DFT results

Crystal	Space group	Case	Method	Remark	Result	experimental value
Cd$_5$HgS$_3$Se$_2$Te	Cm	-0.8% (001) biaxial strain	DFT-HSE06	-	mean atomic volume 28 Å^3/atom	-
Cs$_3$FO$_4$	I4/mmm	-	SevenNet-0 (machine-learned potential)	-	modulus of rigidity (Hill average) 9.26 GPa; Hill Young's modulus E$_H$ 23.96 GPa; second-order elastic constant C$_{11}$ 35.59 GPa; second-order elastic constant C$_{12}$ 19.85 GPa; second-order elastic constant C$_{13}$ 10.30 GPa; second-order elastic constant C$_{33}$ 27.11 GPa	-
Fe12NiPd3	Pm-3m	on the lattice of Fe12Co3Ni	SOGGA	-	magnetic moment per atom 2.0 Bohr magnetons per atom	-
CuFSrTe	P4/nmm	-	DFT-HSE06	-	calculated smallest valence-to-conduction band gap at the same k-point 2.497 eV; harmonic mean of the directional hole effective masses 0.482 m_0	-
Co$_7$Fe	Cmmm	-	rMS-RPBEl	-	D(E) averaged from about 0.2 eV below to about 0.2 eV above E$_F$ 0.610 states/eV per atom; spin polarization near the Fermi level -52.29 %; highest spin moment of any atom 2.778 μ_B	-
Ag$_2$Au$_3$CaMg	C2	-	N12	-	calculated VBM–CBM gap 0.0 eV	-
Mn$_4$Ni$_5$	I4/mmm	-	r²SCAN+rVV10	not the ground state	magnetic moment per atom 2.0 Bohr magnetons per atom	-
LaRh2P	Cmmm	-	DFT-HSE06	doubtful: it includes the strain energy of another functional's geometry	ΔE$_f$ -1.3 eV atom⁻¹	-
Li2O	Pnma	-	rigid-ion Morse (force field)	-	mean atomic volume 8 Å^3/atom	Li2O (Fm-3m): volume = 8.23 Å³/atom (diffraction)
As$_3$Be$_4$K	P4/mmm	-	DFT-PBEsol	-	density 3.647 g/cm³; average nearest-neighbour interatomic distance 2.411 Å; lattice parameter a 3.742 Å; lattice constant c 9.751 Å; average nearest-neighbor distance at the 20-coordinate K site 3.672 Å	-
Sc4RuCo	P4/mmm	+0.5% biaxial strain in the (001) plane	SevenNet-0 (machine-learned potential)	-	energy difference ΔE with respect to the unstrained lattice 0.334 meV/atom; ⟨σ$_∥$⟩ (tension positive) 0.550 GPa	-
HfN$_4$VZr$_2$	Cm	-	MACE-MPA-0 (machine-learned potential)	-	mean atomic volume 11 Å^3/atom	-
GaSr$_3$	P4/mmm	-	DFT-PBEsol	-	D(E) averaged from about 0.2 eV below to about 0.2 eV above E$_F$ 0.953 states/eV per atom; average v$_F$ 3.061 10⁵ m/s	-
Mg2CoAl	P63/mmc	on the lattice of Mg2PtAl	HISS	-	calculated VBM–CBM gap 0.0 eV	-
Ni$_2$Pd$_3$RuSi$_3$	Amm2	-	BEEF-vdW	-	ΔE$_f$ -0.5 eV atom⁻¹	-
Co$_2$FeGa$_3$	P4/mmm	-	DFT-r2SCAN	-	magnetic moment per atom 0.4 Bohr magnetons per atom	-
Bi2YS4Cl	C2/m	at 1.5 GPa	DFT-r2SCAN	-	mean atomic volume 24 Å^3/atom	-
CrSi$_4$TaTi$_4$	P3m1	-	DFT-r2SCAN	doubtful	ΔE$_f$ 0.1 eV atom⁻¹	-
Ca$_3$Y	Cmmm	P = 4 GPa	PET-MAD-S 1.6 (machine-learned potential)	-	mean atomic volume 34 Å^3/atom	-
B$_6$CaO$_{12}$Pb$_2$	R$\bar{3}$	-	HSE06+BSE	-	binding energy of the first direct exciton 0.855 eV; n at 589 nm including e–h interaction 1.986	-
AsAuO$_6$Sr$_2$	C2/m	+0.75% (010) biaxial strain	DFT-PBEsol	-	energy difference ΔE with respect to the unstrained lattice 0.801 meV/atom; ⟨σ$_∥$⟩ (tension positive) 1.535 GPa	-
AgAlPbSe$_4$	I$\bar{4}$	-	PET-OMAD-S (machine-learned potential)	-	second-order elastic constant C$_{44}$ 23.10 GPa; Hill-averaged Poisson ratio 0.278; v$_L$ (polycrystal) 2.810 km/s; v$_t$ (polycrystal) 1.558 km/s; Debye temperature from elastic constants 172.4 K	-
Ge$_2$IrNi$_3$Si$_2$	Amm2	-	DFT (LDA)	doubtful: it includes the strain energy of another functional's geometry	ΔE$_f$ -0.4 eV atom⁻¹	-
AuCaGaLa	P$\bar{4}$3m	-	DFT-PBEsol	-	D(E) averaged from about 0.4 eV below to about 0.4 eV above E$_F$ 0.749 states/eV per atom	-